MoWGeSi$_3$ (space group #38) / GGA-PBEsol / E$_{form}$: -0.41 eV atom⁻¹
AlB2-type scandium diboride / LDA / E$_{form}$: -0.93 eV atom⁻¹ [measured: formation enthalpy -307 kJ/mol (298 K, solute-solvent drop calorimetry)]
ZrNbO$_4$ (space group #115) / LDA (remark: doubtful: it includes the strain energy of another functional's geometry) / E$_{form}$: -3.26 eV atom⁻¹
Mg2SnTe3 (space group Immm) / PBE+D3(BJ) / E$_{form}$: -0.62 eV atom⁻¹
PdPtSi$_2$ (space group #31) / PET-OMat-S (machine-learned potential) / E$_{form}$: -0.61 eV atom⁻¹
HfWS$_4$ (space group #82) / MACE-MPA-0 (machine-learned potential) / E$_{form}$: -0.68 eV atom⁻¹
Zn$_3$SSe$_2$ (space group #119) / GGA-PBE / E$_{form}$: -0.76 eV atom⁻¹
TiHfSr$_2$O$_6$ (space group #38) / SevenNet-0 (machine-learned potential) / E$_{form}$: -3.28 eV atom⁻¹
AlScIn$_2$O$_6$ (space group #187) / AM05 / E$_{form}$: -2.46 eV atom⁻¹
Pb2CuZnO4 (space group P4/mmm) / MACE-MPA-0 (machine-learned potential) / E$_{form}$: -0.99 eV atom⁻¹
Ge$_2$SSe (space group #166) / GGA-PBEsol / E$_{form}$: -0.25 eV atom⁻¹
CdPt$_2$YP (space group #129) / SevenNet-0 (machine-learned potential) (remark: doubtful: it relaxed to a cell whose proportions differ from the given one's by over 8%) / E$_{form}$: -0.68 eV atom⁻¹